First-principles data

* cubic CoZrF6 (space group Fm-3m): DFT-PBEsol density of states within about 0.2 eV of the Fermi level 0.929 states/eV per atom, spin polarisation near the Fermi level -100 %, largest spin moment on one atom 2.562 μB
* Cr2CGe MAX phase: DFT-r2SCAN lattice constant a 2.924 Å, lattice constant c 11.91 Å, density 7.101 g/cm³, mean distance to the nearest neighbour 2.126 Å; vs experiment: a = 2.95 Å (powder, X-ray diffraction), density = 6.88 g/cm³
* SnSi5Ge6 (space group Cm, monoclinic), +1.2% [100] uniaxial strain: GFN1-xTB (tight binding) (remark: doubtful: the gap is so narrow that the bands may be inverted) hole mass (harmonic mean over directions) 0.166 m_e
* ordered Hg0.8Zn0.2Se (space group R3m, rhombohedral), -2% [0001] uniaxial strain: DFT-PBE volume 29.3 Å³/atom